Calculated properties

NaBiCd2Se4 in P-3m1 / a Pourbaix diagram (r2SCAN, with tabulated energies of ions and oxides) / maximum fraction of atoms other than O and H dissolved or released as gas at pH 7 between −0.7 and 0.7 V: 81 % / V(O-containing solid products)/V(parent) at maximum ΔG_pbx over −0.7 to 0.7 V, pH 7: 0.3 / maximum Pourbaix decomposition energy at pH 7 from −0.7 to 0.7 V: 0.53 eV per atom
ordered Bi2Te1.5Se1.5 in P-3m1 / a Pourbaix diagram (r2SCAN+rVV10, with tabulated energies of ions and oxides) / maximum fraction of atoms other than O and H dissolved or released as gas at pH 7 between −0.7 and 0.7 V: 60 % / V(O-containing solid products)/V(parent) at maximum ΔG_pbx over −0.7 to 0.7 V, pH 7: 0.7 / maximum Pourbaix decomposition energy at pH 7 from −0.7 to 0.7 V: 0.71 eV per atom
Ag2ZnTe2 in P42/nmc / a Pourbaix diagram (r2SCAN, with tabulated energies of ions and oxides) / maximum fraction of atoms other than O and H dissolved or released as gas at pH 7 between −0.7 and 0.7 V: 60 % / V(O-containing solid products)/V(parent) at maximum ΔG_pbx over −0.7 to 0.7 V, pH 7: 0.0 / maximum Pourbaix decomposition energy at pH 7 from −0.7 to 0.7 V: 0.63 eV per atom
BiSe in I-4 / a Pourbaix diagram (r2SCAN+rVV10, with tabulated energies of ions and oxides) / maximum fraction of atoms other than O and H dissolved or released as gas at pH 7 between −0.7 and 0.7 V: 50 % / V(O-containing solid products)/V(parent) at maximum ΔG_pbx over −0.7 to 0.7 V, pH 7: 0.0 / maximum Pourbaix decomposition energy at pH 7 from −0.7 to 0.7 V: 0.89 eV per atom
BiIrSe in P213 / a Pourbaix diagram (r2SCAN, with tabulated energies of ions and oxides) / maximum fraction of atoms other than O and H dissolved or released as gas at pH 7 between −0.7 and 0.7 V: 33 % / V(O-containing solid products)/V(parent) at maximum ΔG_pbx over −0.7 to 0.7 V, pH 7: 0.0 / maximum Pourbaix decomposition energy at pH 7 from −0.7 to 0.7 V: 0.39 eV per atom
TlAgHgTe2 in I-4m2 / a Pourbaix diagram (r2SCAN+rVV10, with tabulated energies of ions and oxides) / maximum fraction of atoms other than O and H dissolved or released as gas at pH 7 between −0.7 and 0.7 V: 60 % / V(O-containing solid products)/V(parent) at maximum ΔG_pbx over −0.7 to 0.7 V, pH 7: 0.0 / maximum Pourbaix decomposition energy at pH 7 from −0.7 to 0.7 V: 0.39 eV per atom
ZnIr2Te4 in Fd-3m / a Pourbaix diagram (r2SCAN, with tabulated energies of ions and oxides) / maximum fraction of atoms other than O and H dissolved or released as gas at pH 7 between −0.7 and 0.7 V: 71 % / V(O-containing solid products)/V(parent) at maximum ΔG_pbx over −0.7 to 0.7 V, pH 7: 0.0 / maximum Pourbaix decomposition energy at pH 7 from −0.7 to 0.7 V: 0.45 eV per atom
RbTbZnTe3 in Cmcm / a Pourbaix diagram (r2SCAN, with tabulated energies of ions and oxides) / maximum fraction of atoms other than O and H dissolved or released as gas at pH 7 between −0.7 and 0.7 V: 67 % / V(O-containing solid products)/V(parent) at maximum ΔG_pbx over −0.7 to 0.7 V, pH 7: 0.6 / maximum Pourbaix decomposition energy at pH 7 from −0.7 to 0.7 V: 1.53 eV per atom
Tl2Cd3Se4 in C2/c / a Pourbaix diagram (r2SCAN+rVV10, with tabulated energies of ions and oxides) / maximum fraction of atoms other than O and H dissolved or released as gas at pH 7 between −0.7 and 0.7 V: 100 % / V(O-containing solid products)/V(parent) at maximum ΔG_pbx over −0.7 to 0.7 V, pH 7: 0.0 / maximum Pourbaix decomposition energy at pH 7 from −0.7 to 0.7 V: 0.45 eV per atom
Bi2Cd2Se5 in P-3m1 / a Pourbaix diagram (r2SCAN+rVV10, with tabulated energies of ions and oxides) / maximum fraction of atoms other than O and H dissolved or released as gas at pH 7 between −0.7 and 0.7 V: 67 % / V(O-containing solid products)/V(parent) at maximum ΔG_pbx over −0.7 to 0.7 V, pH 7: 0.0 / maximum Pourbaix decomposition energy at pH 7 from −0.7 to 0.7 V: 0.60 eV per atom
Zr5O8Se2 in I-4m2 / a Pourbaix diagram (r2SCAN, with tabulated energies of ions and oxides) / maximum fraction of atoms other than O and H dissolved or released as gas at pH 7 between −0.7 and 0.7 V: 29 % / V(O-containing solid products)/V(parent) at maximum ΔG_pbx over −0.7 to 0.7 V, pH 7: 0.9 / maximum Pourbaix decomposition energy at pH 7 from −0.7 to 0.7 V: 0.40 eV per atom
orthorhombic Bi2Se3 / a Pourbaix diagram (r2SCAN+rVV10, with tabulated energies of ions and oxides) / maximum fraction of atoms other than O and H dissolved or released as gas at pH 7 between −0.7 and 0.7 V: 60 % / V(O-containing solid products)/V(parent) at maximum ΔG_pbx over −0.7 to 0.7 V, pH 7: 0.0 / maximum Pourbaix decomposition energy at pH 7 from −0.7 to 0.7 V: 0.82 eV per atom